First-principles data

Within DFT (LDA), h-BN (P63/mmc) (+1.5% uniaxial strain along [1-100], other dimensions held) (remark: doubtful) is found to have a hole effective mass (harmonic mean over directions) of 1.015 m_0.
Al12NbTa2Ti (Pmmm) (shear strain of +4.5% between the [010] and [001] directions) was studied in DFT (LDA), where its density of states within about 0.4 eV of the Fermi energy equals 0.252 states/eV per atom.
Bi4O4TeSe (Cmmm) (+2% axial strain in the [010] direction) was studied in HSE06@PBE, where its calculated E_gap equals 0.69 eV.
Within PET-MAD-S 1.6 (machine-learned potential), BiAuCu2 (F-43m) is found to have a softest optical mode frequency at q = 0 (negative if unstable) of 47.01 cm-1.
MoHfN2 (P-6m2) was studied in DFT (LDA) (remark: doubtful), where its ⟨v_F⟩ equals 2.764 10⁵ m/s.
Within DFT-PBEsol, Ag2Sb8O21 (C2/m) is found to have a V/N of 11.7 Å^3/atom.
Within MACE-MPA-0 (machine-learned potential), an ultrathin sheet of gallium monotelluride is found to have an average two-dimensional elastic modulus E_2D of 50.00 N/m.
AlLa3O6 (P3m1) was studied in HSE06@PBE, where its calculated minimum vertical band gap equals 4.076 eV.
Within PET-OMat-S (machine-learned potential), FeSrOS (Pmmm) (remark: doubtful: it relaxed to a cell whose proportions differ from the given one's by over 8%) is found to have a V/N of 20.2 Å^3/atom.
B1 hafnium(III) nitride was studied in DFT-PBEsol, where its V/N equals 11.4 Å^3/atom. When HfN (Fm-3m) is measured, the volume is 11.53 Å³/atom (diffraction).
Al2GaN3 (P-3m1) (biaxial ε_∥ = +1.2%, (0001) plane) was studied in SevenNet-l3i5 (machine-learned potential), where its V/N equals 9.0 Å^3/atom.
SnGe2Si5 (P3m1) (+1.6% biaxial strain in the (0001) plane, other dimensions held) was studied in DFT-PBEsol, where its density of states within about 0.2 eV of the Fermi energy equals 0.117 states/eV per atom.
Within WC, lutetium orthoniobate (P-4m2) (remark: doubtful: it includes the strain energy of another functional's geometry) is found to have a formation energy of -3.12 eV per atom.
α-zirconium monosilicide was studied in DFT-PBEsol, where its a equals 6.948 Å, its unit-cell parameter b equals 3.775 Å, its unit cell dimension c equals 5.280 Å, its ρ equals 5.723 g/cm3, its mean nearest-neighbour distance equals 2.589 Å and its shortest interatomic distance involving Zr equals 2.719 Å. As measured, it has a = 6.968, b = 3.778, c = 5.291 Å (diffraction, on the paper's own axes) and a density of 5.56 g/cm³ (B27 orthorhombic).
CdTi2N2 (P4mm) was studied in LAK, where its density of states within about 0.2 eV of the Fermi energy equals 0.521 states/eV per atom.
Within DFT-PBEsol, a sheet of HfTi2Se6 (-1.2% uniaxial strain in its plane, at right angles to a shortest lattice vector) is found to have a work function of 5.29 eV.